Computed values

Crystal & Symmetry & Case & measured & Method & Remark & Result \\
\hline
Nb1 O8 Sc2 Ta1 & C2, #5 & cell parameters taken from Y$_2$TaNbO$_8$ & - & LAK & - & hole effective mass m$_h$* harmonically averaged over directions 1.726 mₑ \\
rock-salt CrN & - & - & CrN (Fm-3m): highest zone-centre phonon 403 cm⁻¹ (film, 300 K, far-infrared ellipsometry) & MACE-MPA-0 (machine-learned potential) & not the ground state; without LO-TO splitting & maximum zone-center phonon frequency (no LO-TO splitting) 223 1/cm \\
In2 S1 Se1 & Pmn2$_1$, #31 & - & - & DFT-PBEsol & - & calculated direct band gap 1.262 eV \\
Pb2CoZnS4 & P4/mmm & at 3 GPa & - & HSEsol & - & highest spin magnetic moment among all atomic sites 1.040 μB \\
Hf1 Se1 Si1 & P4/nmm, #129 & (001) biaxial strain, ε = +2% & - & PET-OMat-S (machine-learned potential) & without LO-TO splitting & maximum zone-center phonon frequency (no LO-TO splitting) 323 1/cm \\
Ba1 Ca1 O6 Ti2 & Amm2, #38 & - & - & DFT-PBE & - & unit-cell parameter a 7.843 angstrom; lattice constant b 5.633 angstrom; cell parameter along the c axis 5.712 angstrom; density 4.857 g/cm3; mean NN distance 2.026 angstrom \\
SnF4 & I4/mmm & -0.8% biaxial strain in the (001) plane & - & r²SCAN+D3(BJ) & doubtful & shortest F nearest-neighbour distance 1.901 angstrom \\
WCS & C2/m & - & - & r²SCAN+rVV10 & - & DOS within ~0.2 eV of E$_F$ 0.388 states/eV per atom \\
S3 Sb2 & - & isolated sheet & - & PBE+SOC & - & calculated E$_g$ 0.61 eV \\
Co1 Fe7 & Cmmm, #65 & - & - & MEAM (force field) & - & bulk elastic modulus 181 GPa \\
Ge9 Si1 & R3m, #160 & - & - & PBE+D3 & - & volume 23.4 Å³/atom \\
Lu1 Mn4 Tb1 & F$\bar{4}$3m, #216 & - & - & SevenNet-0 (machine-learned potential) & - & v$_L$ (polycrystal) 3.432 km/s; aggregate shear-wave velocity V$_S$ 0.988 km/s; Θ$_D$ (elastic) 134.4 K \\
Ge2 Se1 Te1 & R3m, #160 & (0001)-plane biaxial strain: -3%, cell clamped out of plane & - & DFT-PBE & - & E(ε) − E(0) 18.10 meV atom⁻¹; average of the two in-plane principal stresses (tension taken as positive) -3.982 GPa \\
BaSrZr2O6 & P4/mmm & - & - & DFT-PBEsol & - & calculated E$_g$ 3.16 eV \\
H1 Se1 Y1 & P$\bar{6}$m2, #187 & uniaxial strain ε = -2.4% along [11$\bar{2}$0] & - & HSE06@PBE & - & calculated direct band gap 2.715 eV \\
C1 Si5 & P31m, #157 & - & - & DFT-PBE & - & volume 16.6 Å³/atom \\
Al1 Nb1 O4 & I4$_1$/a, #88 & - & - & LAK & doubtful: it includes the strain energy of another functional's geometry & formation energy from the elements -3.01 eV per atom \\
La1 O6 Pb2 Ta1 & R$\bar{3}$, #148 & under +1.2% shear between [11$\bar{2}$0] and [0001] & - & SevenNet-l3i5+D3(BJ) (machine-learned potential) & - & E(ε) − E(0) 0.293 meV atom⁻¹; shear stress 0.512 GPa \\
BaSrNCl & R3m & - & - & HSE06@PBE & - & calculated E$_g$ 2.57 eV \\
N2 P2 Sn3 & Pm, #6 & - & - & DFT-PBE & - & calculated E$_g$ 0.00 eV \\
greenockite (CdS) & - & (11$\bar{2}$0) biaxial strain, ε = -1.2% & unstrained CdS (wurtzite, P63mc): hole mass 0.8 m_e & DFT-PBEsol & - & hole effective mass m$_h$* harmonically averaged over directions 0.333 mₑ; E(ε) − E(0) 1.985 meV atom⁻¹; average of the two in-plane principal stresses (tension taken as positive) -0.924 GPa \\
Ba2 Ni1 O6 V1 & P4/mmm, #123 & - & - & DFT (LDA) & - & magnetic moment per atom 0.04 Bohr magnetons per atom \\
metacinnabar (HgS) & - & cell parameters taken from CdS & HgS (F-43m): highest zone-centre phonon 177 cm⁻¹ (film, optical spectra) & PET-OMat-S (machine-learned potential) & without LO-TO splitting & maximum zone-center phonon frequency (no LO-TO splitting) 169 1/cm \\
Y2ScInN4 & P2/m & -1.6% biaxial strain in the (001) plane & - & DFT-PBEsol & doubtful & ε(0) 53.8 \\